Q: What does r2SCAN give for Y₆AsBi₃Sb₂ [C2] (+3% axial strain in the [100] direction)?
A: The unit-cell edge length a is 7.832 Å, the unit-cell parameter b is 13.07 Å, the c-axis lattice parameter is 7.529 Å, the volumetric mass density is 6.768 g/cm³, the average nearest-neighbor distance is 3.046 Å and the minimum distance from Sb to its nearest neighbors is 3.089 Å.

When V3Pt (Pm-3m) is measured, a = 3.918 Å (diffraction).
Q: What does PBEsol give for V₃Pt [Pm3̄m]?
A: The volumetric mass density is 10.60 g/cm³, the average nearest-neighbor distance is 2.681 Å, the unit-cell edge length a is 3.792 Å and the V-site bond length averaged over the 12 nearest neighbours is 2.681 Å.

Experiment gives Ni3N (P6322) a = 4.594, c = 4.325 Å (powder X-ray diffraction). Experiment gives Ni3N (hexagonal, P6322) a density of 7.66 g/cm³.
Task: estimate the PBEsol result for Ni3N [P6322].
Answer: volumetric mass density 8.303 g/cm³, average nearest-neighbor distance 1.859 Å, unit-cell edge length a 4.550 Å, c-axis lattice parameter 4.241 Å and Ni-site bond length averaged over the 2 nearest neighbours 1.859 Å

Task: estimate the r2SCAN result for Ti₂SiCrC₄ [P3m1].
Answer: S-wave velocity of the polycrystalline material 4.288 km s⁻¹ and Debye temperature (elastic) 627.3 K

Task: estimate the HSE06 result for BaAgCuBi₂ [P4/nmm].
Answer: calculated band gap 0.00 eV

Q: What does N12 give for C8H7SbS2 [P21] (remark: doubtful: it includes the strain energy of another functional's geometry)?
A: The ΔE_f is 0.16 eV/atom.

Q: What does WC give for CsBe₄As₃ [P4/mmm]?
A: The calculated minimum direct band gap is 0.666 eV.

Task: estimate the HSE06 result for Ti4IrNi3 [R-3m] (+0.8% biaxial strain in the (0001) plane).
Answer: calculated band gap 0.00 eV

Task: estimate the B3PW91 result for Cs₂CdPbO₄ [P1̄].
Answer: calculated band gap 2.61 eV

Q: What does PBEsol give for CeLi₂In [P4/mmm] (ordered P4/mmm structure with 33% unlike-atom pairs)?
A: The volume per atom is 20.3 Å^3/atom.

Q: What does TPSS give for Sr₂Ti₂Sb₂OF₂ [I4/mmm] (+2% biaxial strain parallel to (001), zero out-of-plane strain)?
A: The average DOS within approximately ±0.2 eV of the Fermi level is 0.434 states/eV per atom.

Task: estimate the r2SCAN result for Sr₃NiO₄ [Pm3̄m] (lattice fixed to that of Sr₃PbO₄) (remark: doubtful).
Answer: electron band mass 1.41 m0

Experiment gives HfPtSi (Pnma) a volume of 15.91 Å³/atom (diffraction).
Q: What does PBEsol give for HfPtSi [P6̄2m]?
A: The volume per atom is 15.8 Å^3/atom.

Q: What does r2SCAN give for RbKCdO₂ [I4mm]?
A: The volume per atom is 23.0 Å^3/atom.

Task: estimate the r2SCAN result for HfNi2Si2 [I4/mmm] (-1% uniaxial strain along [110]).
Answer: volume per atom 13.3 Å^3/atom

In experiments on SiC (6H, P63mc), the hole mass is 1 m_e (p-type, Hall measurements).
Q: What does PBEsol give for 15R-silicon carbide (shear strain of +1.5% between the [112̄0] and [11̄00] directions)?
A: The directionally averaged hole effective mass (harmonic mean) is 0.706 m0, the total energy per atom referenced to zero strain is 1.389 meV per atom and the shearing stress is 2.869 GPa.